Computed values

r²SCAN-L gives LuInC3N6 (space group No. 161) a volume of 15 Å³/atom.
DFT-PBEsol gives Rb5NaSOTe (space group P4mm) a volume of 41 Å³/atom.
DFT-PBEsol predicts that lithium indium selenide (space group No. 115) has a volume of 26 Å³/atom.
PET-OMAD-S (machine-learned potential) gives Ta4AlGe (space group I422) a volume of 17 Å³/atom.
r²SCAN+D4 predicts that antifluorite dimagnesium carbide (biaxially strained by +0.75% in the (110) plane) has a volume of 13 Å³/atom.
DFT-r2SCAN predicts that the Mn-Pd compound MnPd5 (space group No. 65) has a volume of 15 Å³/atom.
DFT-PBEsol predicts that potassium iridium sulfide (KIrS2) (space group No. 166) has a volume of 23 Å³/atom.
HISS predicts that magnesium zinc mercury sulfide (MgZnHg2S4) (space group No. 121) has a volume of 23 Å³/atom.
DFT-r2SCAN predicts that the Ti-Ir compound TiIr (space group No. 62) has a volume of 15 Å³/atom. Experimentally, TiIr (P4/mmm) has a volume of 14.74 Å³/atom (diffraction).
EAM (force field) predicts that the Mg-Cu-Al compound MgCuAl (space group No. 74) has a volume of 17 Å³/atom.
r²SCAN+D3(BJ)-ATM predicts that the Ca-Mg-Pd compound Ca2MgPd2 (space group No. 71) (biaxially strained by +1.6% in the (001) plane) has a volume of 23 Å³/atom.
DFT-r2SCAN predicts that magnesium thallium nitride (Mg6Tl2N) (space group No. 225) has a volume of 19 Å³/atom.